Simulation summary

HSE06 gives AuAsSe (No. 8) a computed band gap with spin-orbit coupling of 0.00 eV.
HSE06 predicts that Pt<sub>6</sub>GaSb (No. 123) has a computed band gap with spin-orbit coupling of 0.00 eV.
r2SCAN predicts that Ag<sub>2</sub>Au<sub>3</sub> (No. 12) has a computed band gap with spin-orbit coupling of 0.00 eV.
HSE06 gives LuAuGe (P63mc) a computed band gap with spin-orbit coupling of 0.00 eV.
r2SCAN gives Sc<sub>2</sub>Pt<sub>2</sub>Ga<sub>3</sub>Ge (No. 8) a computed band gap with spin-orbit coupling of 0.00 eV.
r2SCAN predicts that Mg<sub>6</sub>PtAu<sub>2</sub> (No. 189) has a computed band gap with spin-orbit coupling of 0.00 eV.
r2SCAN gives Y<sub>2</sub>PtAu<sub>3</sub> (No. 25) a computed band gap with spin-orbit coupling of 0.00 eV.
HSE06 predicts that HfZrAs<sub>2</sub>S<sub>2</sub> (No. 44) has a computed band gap with spin-orbit coupling of 0.00 eV.
r2SCAN gives SrAuAl (No. 129) a computed band gap with spin-orbit coupling of 0.00 eV.
r²SCAN+rVV10 predicts that YSc4Sb5 (Immm) has a computed band gap with spin-orbit coupling of 0.00 eV.
r2SCAN gives Ir<sub>2</sub>Al<sub>3</sub> (No. 164) a computed band gap with spin-orbit coupling of 0.00 eV.
r²SCAN+rVV10 gives rock-salt YBi (No. 225) a computed band gap with spin-orbit coupling of 0.00 eV. As measured, it has a band gap of 0 eV (metallic, no gap).
HSE06 gives SnTe<sub>2</sub> (No. 186) a computed band gap with spin-orbit coupling of 0.00 eV.
HSE06 gives Y6Ge2SiTe3 (C2/m) a computed band gap with spin-orbit coupling of 0.00 eV.
r2SCAN predicts that Hf<sub>4</sub>Fe<sub>3</sub>Al<sub>16</sub> (No. 123) has a computed band gap with spin-orbit coupling of 0.00 eV.
r2SCAN predicts that Mg<sub>2</sub>Pd<sub>2</sub>Bi (No. 127) has a computed band gap with spin-orbit coupling of 0.00 eV.
HSE06 gives LaPtP (No. 109) a computed band gap with spin-orbit coupling of 0.00 eV.
r²SCAN+rVV10 predicts that Sr<sub>2</sub>SnSbSe<sub>5</sub> (No. 36) has a computed band gap with spin-orbit coupling of 0.00 eV.
HSE06 predicts that Ca3Mg2Sb4 (C2/m) has a computed band gap with spin-orbit coupling of 0.00 eV.
HSE06 gives TiSnS<sub>3</sub> (No. 11) a computed band gap with spin-orbit coupling of 0.00 eV.
r2SCAN predicts that Ti<sub>2</sub>Pd<sub>3</sub>Pt (No. 65) has a computed band gap with spin-orbit coupling of 0.00 eV.
r2SCAN gives cubic inverse Heusler Mn<sub>2</sub>RhSn a computed band gap with spin-orbit coupling of 0.00 eV.
r²SCAN+rVV10 gives CmSbSe (No. 129) a computed band gap with spin-orbit coupling of 0.00 eV.
HSE06 gives SrCdSn (No. 186) a computed band gap with spin-orbit coupling of 0.00 eV.